Computed values

r2SCAN+D3(BJ) run on Zr3S2Se2Te2 (P-3m1), -1% (0001) biaxial strain finished: a-axis length = 3.770 Å, length of lattice vector c = 18.97 Å, density = 5.342 g/cm3, mean nearest-neighbour distance = 2.673 Å, distance from sulfur to the closest atom in its first coordination shell = 2.543 Å, longest S bond length in the first coordination shell = 2.543 Å
r2SCAN meta-GGA run on MgLaNi2Ga2 (P-3m1) finished: a-axis length = 4.202 Å, length of lattice vector c = 7.046 Å, density = 6.473 g/cm3, mean nearest-neighbour distance = 2.603 Å, distance from magnesium to the closest atom in its first coordination shell = 2.625 Å, longest Mg bond length in the first coordination shell = 2.826 Å
DFT (PBEsol) run on CuCr2Te4 (Fd-3m), spins parallel finished: a-axis length = 11.01 Å, density = 6.757 g/cm3, mean nearest-neighbour distance = 2.560 Å; vs lab value: CuCr2Te4 (spinel, Fd-3m): a = 11.051 Å (normal spinel), density = 6.67 g/cm³
r2SCAN meta-GGA run on Pt5Ga3 (Pbam), -2% uniaxial strain along [001] finished: a-axis length = 5.576 Å, b-axis lattice constant = 11.03 Å, length of lattice vector c = 3.866 Å, density = 16.55 g/cm3, mean nearest-neighbour distance = 2.576 Å, distance from gallium to the closest atom in its first coordination shell = 2.552 Å
r2SCAN meta-GGA run on CrB2 (R-3m), -1.2% biaxial strain in the (10-10) plane finished: a-axis length = 2.909 Å, length of lattice vector c = 18.88 Å, density = 5.347 g/cm3, mean nearest-neighbour distance = 1.842 Å, distance from chromium to the closest atom in its first coordination shell = 2.068 Å, longest Cr bond length in the first coordination shell = 2.208 Å; vs lab value: unstrained CrB2 (P6/mmm): density = 5.2 g/cm³
r2SCAN meta-GGA run on Al3Ga4N3As4 (Imm2), +2% (010) biaxial strain finished: a-axis length = 3.741 Å, b-axis lattice constant = 3.633 Å, length of lattice vector c = 35.93 Å, density = 4.771 g/cm3, mean nearest-neighbour distance = 2.204 Å, distance from gallium to the closest atom in its first coordination shell = 2.042 Å
DFT (PBEsol) run on Co4Ir (I4/m) finished: a-axis length = 5.590 Å, length of lattice vector c = 3.527 Å, density = 12.90 g/cm3, mean nearest-neighbour distance = 2.462 Å
r2SCAN meta-GGA run on In3Al2As2Sb3 (Cm) finished: a-axis length = 14.57 Å, b-axis lattice constant = 4.389 Å, length of lattice vector c = 10.78 Å, density = 5.062 g/cm3, mean nearest-neighbour distance = 2.609 Å, lattice angle β of the conventional cell = 119.6 degrees
DFT (PBEsol) run on Co6BGa2 (P-62m), no spin finished: a-axis length = 6.415 Å, length of lattice vector c = 2.626 Å, density = 8.940 g/cm3, mean nearest-neighbour distance = 2.228 Å
DFT (PBEsol) run on GaBi (P2/m) finished: a-axis length = 3.294 Å, b-axis lattice constant = 4.582 Å, length of lattice vector c = 3.337 Å, density = 9.189 g/cm3, mean nearest-neighbour distance = 3.274 Å, lattice angle β of the conventional cell = 90.25 degrees
r2SCAN meta-GGA run on VTi3B4 (Cm), uniaxial [100] strain of +1.5% finished: a-axis length = 6.528 Å, b-axis lattice constant = 6.028 Å, length of lattice vector c = 4.482 Å, density = 4.807 g/cm3, mean nearest-neighbour distance = 2.063 Å, distance from vanadium to the closest atom in its first coordination shell = 2.319 Å
r2SCAN meta-GGA run on wurtzstannite ZnCu2GeS4, uniaxial [010] strain of -1.6% finished: a-axis length = 7.464 Å, b-axis lattice constant = 6.375 Å, length of lattice vector c = 6.186 Å, density = 4.438 g/cm3, mean nearest-neighbour distance = 2.259 Å, distance from copper to the closest atom in its first coordination shell = 2.270 Å; vs lab value: ZnCu2GeS4 (Pmn21): a = 7.509, b = 6.479, c = 6.192 Å (powder, on the paper's own axes); unstrained ZnCu2GeS4 (orthorhombic wurtz-stannite, Pmn21): density = 4.35 g/cm³ (calculated from X-ray cell)
HSE06 hybrid DFT run on Bi2S3 (P31c), -0.8% biaxial strain in the (0001) plane finished: a-axis length = 9.236 Å, length of lattice vector c = 7.139 Å, density = 6.475 g/cm3, mean nearest-neighbour distance = 2.551 Å, distance from sulfur to the closest atom in its first coordination shell = 2.524 Å, longest S bond length in the first coordination shell = 2.898 Å; vs lab value: unstrained Bi2S3 (orthorhombic, Pnma): density = 6.78 g/cm³ (298 K)
HSE06 hybrid DFT run on Sr3WO6 (C2/m), +1% biaxial strain in the (010) plane finished: a-axis length = 10.22 Å, b-axis lattice constant = 5.872 Å, length of lattice vector c = 6.036 Å, density = 5.969 g/cm3, mean nearest-neighbour distance = 2.099 Å, distance from tungsten to the closest atom in its first coordination shell = 1.926 Å
r2SCAN meta-GGA run on fluorite-type Al2Pt (Fm-3m), uniaxial [111] strain of +1% finished: a-axis length = 5.908 Å, density = 8.023 g/cm3, mean nearest-neighbour distance = 2.555 Å, distance from platinum to the closest atom in its first coordination shell = 2.555 Å, longest Pt bond length in the first coordination shell = 2.568 Å, average lateral strain = -0.325 %; vs lab value: unstrained Al2Pt (Fm-3m): a = 5.91 Å (diffraction); unstrained Al2Pt (Fm-3m): density = 7.963 g/cm³ (X-ray)
r2SCAN+rVV10 run on SnBr2 (Pnma), +3% uniaxial strain along [001] finished: a-axis length = 8.396 Å, b-axis lattice constant = 4.184 Å, length of lattice vector c = 10.76 Å, density = 4.893 g/cm3, mean nearest-neighbour distance = 2.813 Å, distance from tin to the closest atom in its first coordination shell = 2.778 Å; vs lab value: SnBr2 (Pnma): a = 8.394, b = 4.237, c = 10.525 Å (X-ray powder diffraction, on the paper's own axes); unstrained SnBr2 (Pnma): density = 4.92 g/cm³